DFT results

- orthorhombic O₃PtSr (Imma), -2% biaxial strain parallel to (100): r²SCAN (remark: without LO-TO splitting) highest-frequency Γ mode without LO–TO splitting 700 cm-1
- triclinic BrCl₂I (P1̄): MACE-MPA-0+D3(BJ) (machine-learned potential) (remark: doubtful: it relaxed to a cell whose proportions differ from the given one's by over 8%; without LO-TO splitting) highest-frequency Γ mode without LO–TO splitting 312 cm-1
- orthorhombic Ca₃Co₆Lu₂Y (Cmmm): GGA-PBEsol (remark: without LO-TO splitting) highest-frequency Γ mode without LO–TO splitting 229 cm-1
- BaSO4 (I41/amd): PET-OMAD-S (machine-learned potential) (remark: without LO-TO splitting) highest-frequency Γ mode without LO–TO splitting 1082 cm-1; vs experimental value: BaSO4 (Pnma): highest zone-centre phonon = 1166 cm⁻¹ (295 K, Raman spectroscopy)